DFT results

Formula; Symmetry; System; measured; Functional; Remark; Result
LaMgNiSi2; I-4m2; with the lattice vectors of MgLaPdSi2; -; r²SCAN; -; "phonon-limited in-plane resistivity ρab at 300 K 20.77 micro-ohm cm; c-axis electron-phonon resistivity at 300 K 29.27 micro-ohm cm; EPC constant λ 0.249; electron mean free path at 300 K 9.979 nm"
Ga2GeSe; I-42d; -; -; MACE-MPA-0+D3(BJ) (machine-learned potential); -; "modulus of rigidity (Hill average) 19.46 GPa; aggregate Young's modulus Y (VRH) 52.36 GPa; elastic modulus C11 75.19 GPa; elastic modulus C12 49.78 GPa; elastic modulus C13 47.87 GPa; elastic modulus C33 68.08 GPa"
ordered TiGe0.25Si1.75; P4mm; -; -; rev-vdW-DF2; -; volume 14.5 A^3/atom
Li2MgSiTe4; I-42m; -; -; HSE; -; ΔHf -0.74 eV/atom
AuCuMgTi; F-43m; -; -; TM; -; volume 15.6 A^3/atom
Br2Cs; C2/m; -; -; r²SCAN; -; volume 45.2 A^3/atom
CdF6Pd; R-3; -; volume 13.40 Å³/atom (diffraction); PET-OMAD-S (machine-learned potential); -; volume 13.7 A^3/atom
palladium diselenide; P2_1/c; biaxial ε∥ = +2%, (001) plane; -; r2SCAN+rVV10; -; "energy relative to the unstrained structure 3.423 meV per atom; mean in-plane stress σ∥ (positive = tensile) 1.272 GPa"
BeCd2HgS4; Pmm2; -; -; GGA-PBEsol; -; "modulus of rigidity (Hill average) 22.71 GPa; aggregate Young's modulus Y (VRH) 61.07 GPa; Poisson's ratio from the Hill-averaged bulk and shear moduli 0.345; longitudinal acoustic velocity (polycrystalline average) 4.219 km/s; shear sound speed (polycrystalline) 2.053 km/s"
ordered P2Se0.75S0.25; P1; -; -; r2SCAN+D4+SOC; doubtful: it includes the strain energy of another functional's geometry; formation energy referenced to the C2/m phases of P2Se and P2S 0.307 meV per atom
F2H4K2MgZn; I4/mmm; -; -; r²SCAN; -; ΔHf -1.23 eV/atom
Co3IrTa2; R-3m; -; -; GGA-PBEsol; -; K0 278 GPa
IrNbZn; P-62m; -; -; GGA-PBEsol; -; K0 227 GPa
InO2Sb; R-3m; -; -; optB86b-vdW; -; ΔHf -1.35 eV/atom
iron tetraboride; Pnnm; -; volume 7.28 Å³/atom (diffraction); GGA-PBEsol; -; volume 7.0 A^3/atom
AlB2As3; P3m1; -; -; AFQMC; -; cohesive energy 4.161 eV/atom
Pd5Si4Ti; P4/mmm; -; -; DFT-LDA; -; "DOS within ~0.2 eV of EF 0.651 states/eV per atom; largest atomic spin magnetic moment 0.000 μ_B"
MgZn2SSe2; P3m1; -; -; PET-OMat-S (machine-learned potential); -; volume 19.1 A^3/atom
S; Cmcm; at 4 GPa; S (Fddd) at ambient pressure: volume 25.52 Å³/atom (diffraction); HSE06+D3; -; volume 20.5 A^3/atom
Al2CoLaPt2; Cccm; -; -; r²SCAN; -; elastic Debye temperature θD 347.6 K
LaNi4Ag; F-43m; -; -; DFT-LDA; -; calculated band gap 0.00 eV
AgRhPdZn; F-43m; -; -; PET-MAD-S 1.6 (machine-learned potential); -; K0 156 GPa
LaPt2Y; Amm2; biaxial ε∥ = -0.8%, (001) plane; -; GGA-PBEsol; -; volume 22.7 A^3/atom
Al2Ga2P3Sb; P3m1; -; -; SevenNet-0 (machine-learned potential); -; "modulus of rigidity (Hill average) 25.81 GPa; aggregate Young's modulus Y (VRH) 68.88 GPa; elastic modulus C11 104.0 GPa; elastic modulus C12 51.53 GPa; elastic modulus C13 46.98 GPa; elastic modulus C33 126.1 GPa"
Mg2Sc2Zr; I4/mmm; -; -; GGA-PBEsol; -; electron-phonon resistivity at 300 K 34.7 micro-ohm cm
TaAs; I41md; -; -; TM; -; calculated band gap 0.00 eV
In4GaN5; Immm; -; -; GGA-PBEsol; -; volume 12.0 A^3/atom
IrMgPtSc; F-43m; -; -; PET-OMAD-S (machine-learned potential); -; volume 15.7 A^3/atom
HfSe2Te2Zr; P-3m1; -; -; rVV10; -; volume 28.5 A^3/atom
Hf2S2SeTe; P3m1; -; -; r2SCAN+D3(BJ); -; DOS within ~0.2 eV of EF 0.206 states/eV per atom
Gd3RbTl2S6; C2/m; -; -; r²SCAN; doubtful; effective mass of electrons 0.74 m_e
HfPtRhSi; I-4m2; with the lattice vectors of HfRhPtAl; -; GGA-PBEsol; doubtful; "in-plane Drude plasma frequency 3.510 eV; free-carrier plasma energy in the c direction 3.798 eV; resistivity–mean free path product in the basal plane 10.12 10⁻¹⁶ Ω m²"